Benchmark for B-Nb2O5 (C2/c)

Volume
- experiment: 11.91 Å³/atom (diffraction)
- calculated, BLYP: 12.89 Å³/atom
- calculated, vdW-DF3-opt1: 11.94 Å³/atom
- calculated, MACE-MPA-0+D3(BJ) (machine-learned potential): 12.46 Å³/atom
- calculated, DFT-PBE: 12.44 Å³/atom
- calculated, rev-vdW-DF2: 12.12 Å³/atom
- calculated, DFT (LDA): 11.62 Å³/atom
- calculated, PET-OMat-S+D3(BJ) (machine-learned potential): 12.37 Å³/atom
- calculated, MACE-MPA-0 (machine-learned potential): 12.85 Å³/atom
- calculated, r²SCAN+rVV10: 11.9 Å³/atom
- calculated, DFT-PBEsol: 12 Å³/atom
- calculated, DFT-HSE06: 12.04 Å³/atom
- calculated, DFT-r2SCAN: 12.07 Å³/atom
- calculated, SevenNet-0 (machine-learned potential): 12.73 Å³/atom
- calculated, WC: 11.98 Å³/atom

Highest zone-center phonon (calculated without LO-TO splitting)
- experiment: 935 cm⁻¹ (B, 298 K)
- calculated, DFT-PBEsol: 922 cm⁻¹
- calculated, DFT-HSE06: 966 cm⁻¹
- calculated, r²SCANh: 956 cm⁻¹
- calculated, MACE-MPA-0 (machine-learned potential): 889.1 cm⁻¹
- calculated, DFT-r2SCAN: 936 cm⁻¹

Density
- experiment: 5.29 g/cm³ (B, X-ray)
- calculated, DFT-r2SCAN: 5.22 g/cm³
- calculated, DFT-PBE: 5.067 g/cm³
- calculated, DFT-PBEsol: 5.254 g/cm³
- calculated, r²SCANh: 5.27 g/cm³
- calculated, r²SCAN+rVV10: 5.3 g/cm³
- calculated, PBE+D3(BJ): 5.213 g/cm³
- calculated, DFT-HSE06: 5.24 g/cm³
- calculated, rev-vdW-DF2: 5.2 g/cm³